Computed values

Q: What does DFT (PBEsol) give for tetragonal Hf1 Ru1 Si2 Ti1 in I-4m2, no. 119?
A: The V/N is 15.5 A^3/atom.

Q: What does hybrid DFT (HSE06) give for orthorhombic Al3 Ru1 in Cmcm, no. 63 (on the lattice of NiAl3)?
A: The calculated band gap is 0.00 eV.

Task: estimate the DFT (PBEsol) result for trigonal Al3 Co2 in P-3m1, no. 164.
Answer: lowest optical phonon frequency at Γ (imaginary shown as negative) 203.4 cm^-1

Task: estimate the DFT (r2SCAN) result for Zr3HfO8 in I-42m.
Answer: lowest optical phonon frequency at Γ (imaginary shown as negative) 72.96 cm^-1, lattice thermal conductivity κ<sub>⊥</sub> (normal to c) at 300 K 3.896 W/m·K and lattice thermal conductivity κ<sub>L</sub> along c at 300 K 3.059 W/m·K

Task: estimate the DFT (PBEsol) result for antifluorite Mg<sub>2</sub>C (+2.25% biaxial strain in the (110) plane).
Answer: lowest optical phonon frequency at Γ (imaginary shown as negative) 345.3 cm^-1

Task: estimate the hybrid DFT (HSE06) result for orthorhombic Ge4 Ti1 V1 in F222, no. 22.
Answer: V/N 14.9 A^3/atom

Q: What does DFT (PBEsol) give for tetragonal Cs1 N3 in P4/mmm, no. 123?
A: The static ε<sub>r</sub> is 6.8.

Task: estimate the PET-OMat-S (machine-learned potential) result for orthorhombic Co3 In1 Mn2 in Cmmm, no. 65.
Answer: V/N 12.7 A^3/atom

Task: estimate the r2SCAN+SOC result for c-Zr<sub>3</sub>N<sub>4</sub>.
Answer: V/N 11.1 A^3/atom
In experiments on it, the volume is 10.94 Å³/atom (diffraction).

Task: estimate the DFT (r2SCAN) result for chalcopyrite BeSiN<sub>2</sub> in I-42d, no. 122 (-0.75% biaxial strain in the (100) plane).
Answer: calculated band gap 4.15 eV

Q: What does DFT (r2SCAN) give for monoclinic Br4 Li1 Na1 Sr1 in Cm, no. 8 (at 4 GPa) (remark: without LO-TO splitting)?
A: The highest-frequency Γ mode without LO–TO splitting is 275 cm^-1.

Task: estimate the DFT (PBEsol) result for cotunnite HfO<sub>2</sub> (-1% uniaxial strain along [010]).
Answer: V/N 9.7 A^3/atom
Experimentally, unstrained HfO2 (P21/c) has a volume of 11.53 Å³/atom (diffraction).

Task: estimate the rSCAN result for InGa3NAs3 in Pm.
Answer: calculated band gap 0.00 eV

Q: What does hybrid DFT (HSE06) give for triclinic Cd3 Hg3 S2 Se4 in P1, no. 1?
A: The effective mass of electrons is 0.07 m0.

Q: What does DD-r2SCANH+SOC give for BaSr3H4P4 in Imm2?
A: The calculated smallest direct gap is 2.479 eV.

Q: What does hybrid DFT (HSE06) give for MgY3N in Pm-3m (remark: without LO-TO splitting)?
A: The highest-frequency Γ mode without LO–TO splitting is 315 cm^-1.

Task: estimate the N12 result for rhombohedral Au3 Rb1 Si1 in R3m, no. 160.
Answer: ΔE<sub>f</sub> -0.16 eV atom⁻¹

Task: estimate the hybrid DFT (HSE06) result for Ir3Pt in P4/mmm.
Answer: V/N 14.3 A^3/atom

Q: What does DFT (PBEsol) give for trigonal Ba3 Hf1 O9 Sn2 in P-3m1, no. 164?
A: The C44 is 102.0 GPa, the VRH Poisson's ratio is 0.243, the longitudinal wave speed c<sub>L</sub> in a polycrystal is 6.181 km s⁻¹, the aggregate shear-wave velocity V<sub>S</sub> is 3.601 km s⁻¹ and the elastic Debye temperature θ<sub>D</sub> is 492.4 K.

Q: What does r2SCAN+D4 give for Al5P3As2 in R3m?
A: The ΔE<sub>f</sub> is -0.68 eV atom⁻¹.

Task: estimate the DFT (PBEsol) result for Sr6SbAs2Br3 in C2/m.
Answer: hole eff. mass (directional harmonic avg.) 0.510 m0, modulus of rigidity (Hill average) 16.69 GPa, Young's modulus E in the Hill approximation 41.77 GPa, highest Gamma-point phonon wavenumber of the calculated cell 161.8 cm^-1, E<sub>mix</sub> (ref. Sr<sub>2</sub>SbBr and Sr<sub>2</sub>AsBr, both R-3m) 3.870 meV/atom and VRH Poisson's ratio 0.252

Task: estimate the DFT (r2SCAN) result for tetragonal ordered Sc<sub>0.25</sub>In<sub>0.25</sub>Al<sub>0.5</sub>N in P-4m2, no. 115 (+2.4% biaxial strain in the (001) plane, other dimensions held).
Answer: mean nearest-neighbour distance 2.004 angstrom, shortest In–neighbor distance in the first coordination shell 2.174 angstrom and maximum first-shell In–neighbour separation r<sub>max</sub> 2.174 angstrom

Q: What does GAM give for cubic Au6 B1 Sn2 in Fm-3m, no. 225?
A: The average DOS within approximately ±0.2 eV of the Fermi level is 0.325 states/eV per atom, the modulus of rigidity (Hill average) is 17.27 GPa, the Young's modulus E in the Hill approximation is 48.30 GPa, the C11 is 104.1 GPa, the C12 is 66.87 GPa and the C44 is 16.42 GPa.

Task: estimate the DFT (PBEsol) result for tetragonal Cd3 Zr1 in P4/mmm, no. 123.
Answer: product of resistivity and electron mean free path in the ab plane 10.60 10⁻¹⁶ Ω m²

Q: What does PET-OMat-S (machine-learned potential) give for trigonal B1 Ga1 N1 P1 in P3m1, no. 156 (-4.5% biaxial strain in the (10-10) plane)?
A: The V/N is 11.2 A^3/atom.

Q: What does DFT (PBEsol) give for In2Al4N5As in Cm?
A: The bulk modulus K is 143 GPa.

Task: estimate the vdW-DF-cx result for tetragonal Ag1 Ni1 Ti2 in P4/mmm, no. 123.
Answer: average DOS within approximately ±0.2 eV of the Fermi level 1.244 states/eV per atom and average electron speed at the Fermi level 2.793 10⁵ m/s

Task: estimate the r2SCAN+rVV10 result for Si2STeSe2 in Cm.
Answer: V/N 29.5 A^3/atom

Task: estimate the DD-RSH-CAM result for trigonal Bi1 I1 Te1 in P3m1, no. 156.
Answer: calculated band gap 1.74 eV
As measured, Bi1 I1 Te1 (P3m1) has an optical gap of 0.45 eV (295 K, indirect edge, includes participating phonon energy, absorption edge).

Task: estimate the PET-MAD-S 1.6 (machine-learned potential) result for tetragonal Mg1 Sn1 Ti2 in P4/mmm, no. 123.
Answer: V/N 18.7 A^3/atom

Q: What does MACE-MPA-0 (machine-learned potential) give for Al2Sn2SeS3 in Fmm2?
A: The ΔE<sub>f</sub> is -0.72 eV atom⁻¹.

Task: estimate the hybrid DFT (HSE06) result for monoclinic ordered Tl<sub>2</sub>S<sub>0.5</sub>Se<sub>0.5</sub> in C2/m, no. 12 (remark: doubtful: it includes the strain energy of another functional's geometry).
Answer: ΔE<sub>f</sub> -0.37 eV atom⁻¹